## Hg4SSeTe2 (R3m), on the lattice of Cd4SSeTe2
LDA results
calculated energy gap: 0.0 eV

## BaAuZn2 (R-3m), on the lattice of BaPdZn2
r²SCAN+SOC results
calculated energy gap: 0.0 eV

## Al₃SbS₄Se₂ (Cm, #8)
HSE results
calculated energy gap: 2.8 eV

## ordered Ga₀.₂₅Al₀.₇₅N (C2/m, #12), biaxial ε∥ = -1.5%, (001) plane
M08-SO results
calculated energy gap: 7.9 eV
measured: Ga0.25Al0.75N (alloy, P63mc): band gap 5.2 eV (film, doped, 295 K, photoluminescence)

## chalcopyrite GaAgSe₂ (I4̄2d, #122)
LDA results
calculated energy gap: 0.2 eV
measured: band gap 1.83 eV (chalcopyrite, 300 K)

## BeCd₃SeTe₃ (Pmm2, #25), constrained to the Hg₃BeSeTe₃ lattice
PBEsol+D3 results
calculated energy gap: 0.8 eV

## TlCdRbCl₆ (P312, #149), constrained to the CsCdTlCl₆ lattice
evGW@r²SCAN results
calculated energy gap: 5.8 eV

## Ga₅N₂PAs₂ (R3m, #160)
r²SCAN-L results
calculated energy gap: 0.0 eV

## Al₆TaTi (P4/mmm, #123)
PBEsol+SOC results
calculated energy gap: 0.0 eV

## RbTl2TaO4 (Cm)
TPSSh results
calculated energy gap: 3.9 eV

## Ni7Cu (Fm-3m), on the lattice of Ni7Ag
HSE results
calculated energy gap: 0.0 eV

## BiAgOSe (P4/nmm, #129), biaxial ε∥ = +3%, (110) plane
HSE results
calculated energy gap: 1.1 eV
measured: unstrained BiAgOSe (P4/nmm): band gap 0.95 eV (powder, diffuse reflectance)

## Xe (Pm3̄n, #223)
RS-DDH results
calculated energy gap: 9.7 eV
measured: Xe (Fm-3m): band gap 9.28 eV (experimental value quoted from Haensel et al.)

## AgAl3 (P2/c)
HSE results
calculated energy gap: 0.0 eV

## GaPS₂Se₂ (P1, #1), constrained to the AlPS₂Se₂ lattice
HSE results
calculated energy gap: 2.9 eV

## YLaC₄ (Cmmm, #65)
PBEsol+SOC results
calculated energy gap: 0.0 eV